* monoclinic Ga₂TiF₈ [C2/m]: DFT (PBEsol) ΔHf -2.80 eV/atom
* tetragonal CdPt₂Cr [P4/mmm], ε_[110] = -1.2%, uniaxial: DFT (PBEsol) magnetic moment 0.00 μB per atom
* γ-SnCu₃ [Fm-3m], under an applied pressure of 16 GPa: AM05 atomic volume 12.6 Å3/atom [experimental value: SnCu3 (Cmcm) at ambient pressure: volume 14.29 Å³/atom (293 K, diffraction)]
* triclinic C₆H₈N₁₀O₁₀ [P-1], (001) plane strained biaxially by +0.5%: PET-OMAD-S+D3(BJ) (machine-learned potential) atomic volume 10.0 Å3/atom [experimental value: unstrained C6H8N10O10 (P-1): volume 10.11 Å³/atom (173 K, diffraction)]
* hexagonal H₄CrNBr₃ [P6₃]: DFT (PBEsol) atomic volume 16.4 Å3/atom
* trigonal PtVSe₂Te₂ [P-3m1]: vdW-DF-cx magnetic moment 0.21 μB per atom
* tetragonal InAlGa₂Cu₄Pd₄Sc₄ [I-42m]: PET-OMAD-S (machine-learned potential) ΔHf -0.64 eV/atom
* orthorhombic Mo₁₃Cu₃ [Amm2]: MACE-MPA-0 (machine-learned potential) (remark: without LO-TO splitting) maximum zone-center phonon frequency (no LO-TO splitting) 209 cm⁻¹
* Sc2AlCo3 [R-3m]: DFT (PBEsol) ΔHf -0.44 eV/atom
* trigonal AuPdSb₂ [P-3m1], under an applied pressure of 1 GPa: HSE06 hybrid DFT mean density of states in a window of roughly ±0.2 eV centred on EF 0.324 states/eV per atom, ⟨vF⟩ 9.089 10⁵ m/s
* IrMn [P4/mmm], +3.6% shear strain between [110] and [001]: HSE06 hybrid DFT magnetic moment 0.19 μB per atom
* triclinic C₅H₉F₄Hg₂NO₂ [P1]: r2SCAN+D3(BJ) atomic volume 10.3 Å3/atom
* orthorhombic Ba₂HgSbBi [Cmc2₁], (001) plane strained biaxially by -0.75%: r2SCAN meta-GGA atomic volume 39.0 Å3/atom
* cubic TaYZnSrO₆ [F-43m]: PBEsol+U (remark: doubtful) hole effective mass (harmonic mean over directions) 0.686 m_0
* tetragonal Zn₄PbS₅ [I4/mmm]: HSE06 hybrid DFT mean density of states in a window of roughly ±0.2 eV centred on EF 0.057 states/eV per atom
* tetragonal W₄Ti [I4/m]: r2SCAN meta-GGA atomic volume 15.8 Å3/atom